| formula | symmetry | system | functional | result | experiment |
|---|---|---|---|---|---|
| ZrTa2Nb3N6 | Pm | - | SevenNet-l3i5 (machine-learned potential) | average volume per atom 11.1 Å^3/atom | - |
| wurtzite GaP | P63mc | (10-10) surface, 6.6 Å film | HSE06@PBE | calculated band gap E_g 2.20 eV | GaP (P63mc): band gap 2.19 eV (nanostructure, film, 10 K, photoluminescence excitation) |